First-principles data

C12H13N3S [P-1]
functional: r2SCAN+rVV10
hydrostatic pressure coefficient of the energy gap: -79.6 meV/GPa
calculated band gap volume deformation potential: 0.93 eV
calculated a_V (lowest direct gap): 0.71 eV
inverse volume compressibility: 11.7 GPa

BiNi₂FeO₆ [R3]
functional: r2SCAN+U
hydrostatic pressure coefficient of the energy gap: 5.2 meV/GPa
calculated band gap volume deformation potential: -0.93 eV
calculated a_V (lowest direct gap): -1.02 eV
logarithmic volume derivative of the magnetic moment: 0.09
inverse volume compressibility: 179 GPa

tetragonal CaTiO₃ [I4/mcm]
functional: r2SCAN
hydrostatic pressure coefficient of the energy gap: 19.6 meV/GPa
calculated band gap volume deformation potential: -3.68 eV
calculated a_V (lowest direct gap): -3.65 eV
inverse volume compressibility: 188 GPa
measured: CaTiO3 (Pnma): bulk modulus 167.1 GPa (polycrystal, pulse-echo ultrasonics)

Ca₂PdO₃ [Immm]
functional: r2SCAN
hydrostatic pressure coefficient of the energy gap: 1.5 meV/GPa
calculated band gap volume deformation potential: -0.18 eV
calculated a_V (lowest direct gap): -1.42 eV
inverse volume compressibility: 116 GPa

Ba₂NiPtO₆ [P3̄m1]
functional: r2SCAN+U
hydrostatic pressure coefficient of the energy gap: -6.2 meV/GPa
calculated band gap volume deformation potential: 0.53 eV
calculated a_V (lowest direct gap): 0.89 eV
inverse volume compressibility: 85.9 GPa

AgRuF₆ [R3̄]
functional: r2SCAN
hydrostatic pressure coefficient of the energy gap: -89.3 meV/GPa
calculated band gap volume deformation potential: 1.48 eV
calculated a_V (lowest direct gap): 0.89 eV
logarithmic volume derivative of the magnetic moment: 0.14
inverse volume compressibility: 16.6 GPa

GeSbTe [Pnna]
functional: r2SCAN+rVV10
hydrostatic pressure coefficient of the energy gap: -291 meV/GPa
calculated band gap volume deformation potential: 6.27 eV
calculated a_V (lowest direct gap): 3.56 eV
inverse volume compressibility: 21.5 GPa

CaNiF₆ [R3̄]
functional: r2SCAN+U
hydrostatic pressure coefficient of the energy gap: -8.9 meV/GPa
calculated band gap volume deformation potential: 0.24 eV
calculated a_V (lowest direct gap): 0.26 eV
inverse volume compressibility: 26.9 GPa

ordered MgTe₀.₅Se₀.₅ [P4/mmm]
functional: r2SCAN
hydrostatic pressure coefficient of the energy gap: 15.2 meV/GPa
calculated band gap volume deformation potential: -0.86 eV
calculated a_V (lowest direct gap): -1.14 eV
inverse volume compressibility: 56.7 GPa

CaVF₅ [P2₁/c]
functional: r2SCAN+U
hydrostatic pressure coefficient of the energy gap: 3.5 meV/GPa
calculated band gap volume deformation potential: -0.19 eV
calculated a_V (lowest direct gap): -0.08 eV
logarithmic volume derivative of the magnetic moment: 0.04
inverse volume compressibility: 54.4 GPa

La₂GeS₅ [P2₁/c]
functional: r2SCAN+rVV10
hydrostatic pressure coefficient of the energy gap: 37.2 meV/GPa
calculated band gap volume deformation potential: -2.24 eV
calculated a_V (lowest direct gap): -0.79 eV
inverse volume compressibility: 60.2 GPa

Sr₃Pd₂O₆ [C2/c]
functional: r2SCAN
hydrostatic pressure coefficient of the energy gap: 11.5 meV/GPa
calculated band gap volume deformation potential: -1.23 eV
calculated a_V (lowest direct gap): -1.23 eV
inverse volume compressibility: 107 GPa